Computed values

Compound & Space group & System & Theory & Result & measured \\
\hline
ordered Mg$_{0.75}$Zn$_{0.25}$O & C2/m, no. 12 & - & mBJ & theoretical smallest direct gap 5.593 eV & - \\
Li3PS3 & R3m & - & evGW0@r2SCAN & theoretical smallest direct gap 4.668 eV & - \\
rhombohedral Al$_{4}$C$_{3}$ & - & -1.2% [11$\bar{2}$0] uniaxial strain & HSE06 & theoretical smallest direct gap 2.863 eV & - \\
ordered YIn$_{1.5}$Ga$_{1.5}$P$_{4}$ & P3m1, no. 156 & - & HSE06 & theoretical smallest direct gap 1.282 eV & - \\
TaIrGe & F-43m & -2% biaxial strain in the (110) plane & rSCAN & theoretical smallest direct gap 1.802 eV & - \\
KCsS & R$\bar{3}$m, no. 166 & - & WC & theoretical smallest direct gap 2.353 eV & - \\
La2TeSeH2 & P-6m2 & - & HISS & theoretical smallest direct gap 2.762 eV & - \\
ordered In$_{0.25}$Ga$_{0.75}$N & R3m, no. 160 & - & HISS & theoretical smallest direct gap 2.477 eV & In0.25Ga0.75N (alloy, P63mc): band gap = 2.55 eV (film, 105 nm, 295 K, optical transmission) \\
Bi$_{2}$Na$_{2}$O$_{2}$SSe & P4mm, no. 99 & - & OFR2 & theoretical smallest direct gap 1.456 eV & - \\
Ge$_{3}$Si$_{6}$C & Cm, no. 8 & -1.5% [001] uniaxial strain & HISS & theoretical smallest direct gap 1.232 eV; elastic strain energy 3.033 meV per atom; longitudinal stress in uniaxial tension (+) or compression (−) -3.510 GPa & - \\
Cs$_{2}$GeCl$_{5}$I & I4mm, no. 107 & under biaxial strain of +1.5% in the (110) plane & r2SCAN+D3(BJ) & theoretical smallest direct gap 1.386 eV & - \\
AgNaO & Cmme, no. 67 & - & HSE06 & theoretical smallest direct gap 2.330 eV & - \\
ZnTe & F$\bar{4}$3m, no. 216 & +1.5% strain along the [111] axis, no transverse cell relaxation & GLLB-SC & theoretical smallest direct gap 1.818 eV & unstrained ZnTe (F-43m): band gap = 2.3 eV (300 K) \\
TlRb$_{2}$PO$_{4}$ & Imm2, no. 44 & - & DD-r2SCANH & theoretical smallest direct gap 6.815 eV & - \\
PbBrI & R-3m & - & HSE12s & theoretical smallest direct gap 2.895 eV & - \\
wurtzite AlP & - & under biaxial strain of +0.8% in the (0001) plane & HSE06 & theoretical smallest direct gap 3.112 eV & unstrained AlP (F-43m): smallest direct gap = 3.55 eV (300 K) \\